DFT results

Calculations on LuNbAl$_{4}$ (F$\bar{4}$3m, #216) with PBEsol yield a V/N of 17.1 Å³/atom. Calculations on Si7C (I-42m) (at 2.5 GPa) with MEAM (force field) yield a V/N of 17.2 Å³/atom. With PET-OMAD-S (machine-learned potential), we obtain for MgYAu$_{2}$Hg$_{2}$ (P$\bar{3}$m1, #164) a V/N of 20.6 Å³/atom. With r²SCAN, we obtain for ScCu$_{4}$ZnAl$_{2}$ (P4/mmm, #123) a V/N of 13.8 Å³/atom. Measurements on Ba (Im-3m) find a volume of 62.50 Å³/atom (5 K, diffraction). With PBEsol, we obtain for hcp Ba (started as Cmcm) a V/N of 57.7 Å³/atom. With HSE06, we obtain for Li9NTe3 (Pm-3m) a V/N of 17.1 Å³/atom. Calculations on Ba$_{2}$AlBiO$_{6}$ (Fm$\bar{3}$m, #225) with TM yield a V/N of 13.5 Å³/atom. With LDA, we obtain for SrTe (P6$_{3}$/mmc, #194) (at 1.5 GPa) a V/N of 34.0 Å³/atom. Calculations on Na$_{2}$AgRhCl$_{6}$ (R3, #146) with HSE06 yield a V/N of 25.5 Å³/atom. Calculations on SbAsOS2 (Cmc21) with r2SCAN+D3(BJ) yield a V/N of 21.3 Å³/atom. With TM, we obtain for IrPt4Al5 (P4/m) a V/N of 14.1 Å³/atom. With r2SCAN-L, we obtain for ZrTaTi$_{2}$Ge$_{2}$ (P4mm, #99) a V/N of 17.1 Å³/atom.